[SCAN] tetragonal Ge₂Si (I4/mmm), initial structure: I4/mmm: mean density of states in a window of roughly ±0.2 eV centred on EF = 0.402 states/eV per atom, Fermi-surface average of vF = 12.21 10⁵ m/s
[DFT (PBEsol)] CrFe2Ni9 (P4/mmm): mean density of states in a window of roughly ±0.4 eV centred on EF = 1.023 states/eV per atom, spin polarization near EF = -12.06 %, Voigt–Reuss–Hill shear modulus = 113.3 GPa, Young's modulus E in the Hill approximation = 291.5 GPa, C11 = 322.8 GPa, C12 = 179.4 GPa
[WC] tetragonal calcium magnesium antimonide (CaMgSb) (I4/mmm): mean density of states in a window of roughly ±0.2 eV centred on EF = 0.251 states/eV per atom
[DFT (PBEsol)] orthorhombic Mn-Ga compound Mn₅Ga (Cmmm): cell length a = 3.817 Å, b-axis length = 9.155 Å, c-axis lattice parameter = 3.816 Å, volumetric mass density = 8.579 g/cm3, mean NN distance = 2.384 Å, minimum first-shell coordination distance d_min of Ga = 2.507 Å
[HSE06 hybrid DFT] Sc5RhAu4 (P4/mmm): calculated band-gap energy = 0.00 eV
[r2SCAN+D3(BJ)] chlorothiazide (C₇H₆ClN₃O₄S₂) (P1), (001)-plane biaxial strain: +1.5%: atomic volume = 11.4 Å3/atom; vs observed: unstrained C7H6ClN3O4S2 (P1): volume = 11.34 Å³/atom (130 K, diffraction)
[GFN1-xTB (tight binding)] monoclinic zirconium niobium selenide (ZrNbSe₄) (P2/m) (remark: doubtful: it relaxed to a cell whose proportions differ from the given one's by over 8%; without LO-TO splitting): highest-frequency Γ mode without LO–TO splitting = 241 cm⁻¹
[N12] Fe4Ga (I4/m): mean density of states in a window of roughly ±0.2 eV centred on EF = 0.869 states/eV per atom, spin polarization near EF = -25.71 %, largest on-site spin moment = 2.147 μB
[MS-PBEl] tetragonal Ni-Ag-Al compound Ni₄AgAl₅ (P4/mmm) (remark: doubtful: it includes the strain energy of another functional's geometry): heat of formation = -0.59 eV per atom
[DFT-LDA] orthorhombic indium silver oxide (InAgO) (Cmme), at a pressure of 2.5 GPa: calculated band-gap energy = 0.00 eV
[r2SCAN meta-GGA] cubic Mg₆BiSbN (F4̄3m), (001)-plane biaxial strain: +3%: mean density of states in a window of roughly ±0.2 eV centred on EF = 0.348 states/eV per atom, strain energy = 3.276 meV per atom, ⟨σ∥⟩ (tension positive) = 1.258 GPa
[r2SCAN meta-GGA] rhombohedral LuGaB₂O₆ (R3̄), (0001)-plane biaxial strain: +1.5%: calculated band-gap energy = 5.48 eV
[DFT (PBEsol)] orthorhombic Lu-Mn-Rh compound LuMnRh₂ (Pmmm): atomic volume = 15.8 Å3/atom
[HSEsol] rhombohedral Sc-Rh-In compound ScRh₄In₃ (R3̄m), [11̄00], [0001] shear strain component = +4.5% (remark: doubtful: the average over energy may be far from the value at the Fermi level itself, and can even change the other way): mean density of states in a window of roughly ±0.2 eV centred on EF = 0.313 states/eV per atom
[r2SCAN meta-GGA] orthorhombic Ga₃P₂As (Immm), at the lattice parameters of In₃P₂As: mean NN distance = 2.649 Å, ⟨d⟩ from the Ga site to its 6 NNs = 2.784 Å
[evGW0@r2SCAN] monoclinic AgCNS, [100], [010] shear strain component = +6.75%: calculated band-gap energy = 3.91 eV; vs observed: AgCNS (C2/c): band gap = 3.4 eV (powder, nanostructure, diffuse reflectance)